Calculations on beta-RbCrCl3 (C2/m) with MS-B86bl yield a net spin moment of 0.8 μB per atom.

With WC, we obtain for CoAgCu2 (P2/m) a net spin moment of 0.4 μB per atom.

With r²SCAN+rVV10, we obtain for FeNi$_{3}$ (I4/mmm) a net spin moment of 1.3 μB per atom. Measurements on FeNi3 (Cu3Au type, Pm-3m) find a saturation moment per atom of 1.2 μB (ordered, approximate).

With optPBE-vdW, we obtain for CrMnSb2O8 (Cmmm) (+0.75% shear strain between [010] and [100]) a net spin moment of 0.6 μB per atom.

With DFT (PBEsol), we obtain for Co2Au2InSb (P-6m2) a net spin moment of 0.2 μB per atom.

With r²SCAN+SOC, we obtain for CoPd$_{5}$ (C2/m) a net spin moment of 0.6 μB per atom.

With DFT-LDA, we obtain for MnPd$_{2}$PtNi$_{4}$ (P4/mmm) a net spin moment of 0.7 μB per atom.

Calculations on Ni$_{5}$LiP (P4/mmm) with DFT-LDA yield a net spin moment of 0.0 μB per atom.

With HSEsol, we obtain for Gd2AgPtAl8Ge4 (C2/m, #12) a net spin moment of 0.9 μB per atom.

Calculations on URhAl (P$\bar{6}$2m) (uniaxial [0001] strain of +1.5%) with HSE06 hybrid DFT yield a net spin moment of 0.8 μB per atom. In experiments on unstrained URhAl (P-62m), the saturation moment per atom is 0.35 μB (single crystal, 2 K, SQUID magnetometry).

With r2SCAN meta-GGA, we obtain for Y$_{2}$MnAl$_{4}$Ge$_{2}$ (I4/mmm) a net spin moment of 0.2 μB per atom.

With r2SCAN meta-GGA, we obtain for Zr$_{2}$FeIr$_{2}$CoAl$_{2}$ (P$\bar{4}$m2) a net spin moment of 0.1 μB per atom.

Calculations on Ti$_{3}$Cu$_{4}$ (I4/mmm) with r2SCAN meta-GGA yield a net spin moment of 0.1 μB per atom.

With HSE06 hybrid DFT, we obtain for BaCo$_{2}$Si (P6$_{3}$/mmc) ((0001) in-plane biaxial strain of -3.6%, no out-of-plane cell relaxation) a net spin moment of 0.8 μB per atom.

Calculations on Ba$_{2}$MnZn$_{2}$As$_{2}$O$_{2}$ (I4/mmm) (ferromagnetically ordered) with DFT-LDA yield a net spin moment of 0.5 μB per atom.

With optB88-vdW, we obtain for V2CoNiSi2 (P-4m2) (+0.5% biaxial strain in the (001) plane) (remark: doubtful) a net spin moment of 0.1 μB per atom.

Calculations on CrFe$_{3}$ (Pm$\bar{3}$n) with WC (remark: doubtful) yield a net spin moment of 1.3 μB per atom.

With HSE06 hybrid DFT, we obtain for FeMnCo$_{2}$Ni$_{8}$ (P$\bar{3}$1m) a net spin moment of 1.5 μB per atom.

Calculations on InGa$_{2}$TiP$_{4}$ (P$\bar{4}$2m) (lattice fixed to that of InGa$_{2}$AlP$_{4}$) with HLE17 yield a net spin moment of 0.1 μB per atom.

With r2SCAN meta-GGA, we obtain for Pt$_{5}$FeZn$_{4}$ (P4/mmm) a net spin moment of 0.4 μB per atom.

Calculations on AuCu3-type NpPd$_{3}$ with DFT-LDA yield a net spin moment of 0.0 μB per atom.

Calculations on CrNi$_{2}$Al$_{3}$ (P4/mmm) with r2SCAN meta-GGA (remark: not the ground state) yield a net spin moment of 0.0 μB per atom.

With DFT (PBEsol), we obtain for Ti$_{3}$VCrN$_{5}$ (R3m) (+1% equibiaxial strain in (0001)) a net spin moment of 0.2 μB per atom.

Calculations on BaReF$_{6}$ (R$\bar{3}$) with DFT (PBEsol) yield a net spin moment of 0.4 μB per atom.

With r2SCAN meta-GGA, we obtain for Mn$_{3}$N$_{2}$ (I4/mmm) (+1% equibiaxial strain in (001)) (remark: not the ground state) a net spin moment of 1.8 μB per atom.

Calculations on CoPt3 (I4/mmm) with r2SCAN meta-GGA yield a net spin moment of 0.8 μB per atom. Experiment gives Co0.25Pt0.75 (Pm-3m) a saturation moment per atom of 0.61 μB.

With rVV10+SOC, we obtain for FeOBr (P2/c) a net spin moment of 0.0 μB per atom.

Calculations on MnFe3Ga4 (P4/mmm) (on the lattice of MnFe3Al4) with DFT-LDA yield a net spin moment of 0.4 μB per atom.

With r2SCAN meta-GGA, we obtain for Mo$_{2}$Re$_{2}$FeCoGa$_{2}$ (P$\bar{4}$m2) a net spin moment of 0.5 μB per atom.

Calculations on USbS (P4/nmm) with DFT-LDA yield a net spin moment of 0.8 μB per atom.

Calculations on La$_{2}$Co$_{2}$NiPt (Imm2) with r2SCAN meta-GGA yield a net spin moment of 0.5 μB per atom.

Calculations on Ba$_{2}$FeF$_{6}$ (I4/mmm) with r2SCAN meta-GGA yield a net spin moment of 0.4 μB per atom.